Computed values

crystal  space group  case  method  remark  net moment [μB per atom]  lab value
fct FePt  -  under 6 GPa  r2SCAN  -  1.77  FePt (P4/mmm) at ambient pressure: net moment 1.7 μB/atom
monoclinic VSn₂I₆  C2/m  -  N12  -  0.33  -
cubic Mn₂CoAl  F-43m  [110], [001] shear strain component = +4.5%  HSE06  doubtful: the run may have ended in a false, metastable or unconverged electronic or spin state  2.12  unstrained Mn2CoAl (F-43m): saturation moment per atom 0.5 μB (polycrystal, 5 K, SQUID magnetometry)
tetragonal Ti₂CoH₂  I4/mmm  -  r2SCAN+SOC  -  0.20  -